* tetragonal Fe<sub>7</sub>Co (space group I4/mmm): DFT (r2SCAN) energy of formation -0.07 eV per atom
* tetragonal AgCu (space group P4/mmm): DFT (r2SCAN) volume 14.5 Å³ per atom
* InBAl2N4 (space group P3m1): GW (G0W0@HSE06) theoretical band gap 2.64 eV
* AlGaIn6N6Sb2 (space group Cm): DFT (r2SCAN) volume 17.9 Å³ per atom
* orthorhombic TaIr<sub>2</sub> (space group Cmmm), under uniaxial strain of -1.5% in the [100] direction: DFT (r2SCAN) longest distance from Ir to its first shell of neighbours 2.904 Å, mean transverse strain 0.518 %
* cubic Rb<sub>2</sub>PdH<sub>6</sub> (space group Fm-3m), -1% equibiaxial strain in (001): GW (G0W0@r2SCAN) theoretical smallest direct gap 6.139 eV
* rhombohedral SrTiF<sub>6</sub> (space group R-3m), at the lattice parameters of SrCrF<sub>6</sub>: MACE-MPA-0 (machine-learned potential) elastic constant C11 63.29 GPa, elastic constant C12 73.49 GPa, elastic constant C13 34.96 GPa, elastic constant C33 94.40 GPa, elastic constant C44 13.92 GPa
* WRh (space group Amm2): PBEsol+DMFT largest lasting moment of a d shell in the paramagnet 0.055 μB, largest instantaneous moment of a d shell 1.278 μB, mass enhancement of the quasiparticles 1.043
* Cs2AuBi (space group Cmcm): DFT (r2SCAN) bulk modulus 13 GPa
* monoclinic Ni<sub>3</sub>Ag<sub>6</sub>In<sub>2</sub> (space group C2/m): DFT (r2SCAN) density 9.993 g/cm³, mean distance to the nearest neighbour 2.747 Å, lattice constant a 8.737 Å, lattice constant b 4.057 Å, lattice constant c 10.31 Å, β of the conventional cell 106.8 °
* cubic Nb<sub>6</sub>AlGa (space group Pm-3): hybrid DFT (HSE06) density of states within about 0.2 eV of the Fermi level 1.111 states/eV per atom
* ZrIr8 (space group I4/mmm): PET-OMat-S (machine-learned potential) volume 15.2 Å³ per atom
* rutile RuO<sub>2</sub>, -3% equibiaxial strain in (001): MACE-MPA-0 (machine-learned potential) volume 10.6 Å³ per atom [experiment: unstrained RuO2 (P42/mnm): volume 10.45 Å³/atom (diffraction)]
* trigonal ScCsSe<sub>2</sub>O<sub>8</sub> (space group P-3m1): GAM volume 19.6 Å³ per atom
* monoclinic Ga<sub>2</sub>Te<sub>5</sub> (space group C2/c): r2SCAN+rVV10 hole mass (harmonic mean over directions) 0.327 m_e
* Ca6TaSO7 (space group F-43m): CHGNet 0.3.0 (machine-learned potential) volume 16.6 Å³ per atom